DFT results

- C8H8Br2 [P21/c]: r2SCAN+rVV10 volume 11.1 Å3/atom [measured: volume = 11.60 Å³/atom (133 K, diffraction)]
- RaIn2Te4 [I422]: r2SCAN+rVV10 volume 38.9 Å3/atom
- Cs2Pb3Br8 [C2/m]: r2SCAN+rVV10 volume 43.1 Å3/atom
- BaRhPuO6 [P-31c]: r2SCAN volume 15.9 Å3/atom
- ordered Ba3BiAs0.5P0.5 [P21/c]: r2SCAN+rVV10 volume 43.9 Å3/atom
- AuSbF6 [Fm-3m]: r2SCAN volume 20.8 Å3/atom
- HoErO2Se [P21/m]: r2SCAN volume 18.0 Å3/atom
- Si [Pbam]: r2SCAN volume 20.9 Å3/atom [measured: Si (Fd-3m): volume = 20.02 Å³/atom (300 K, diffraction)]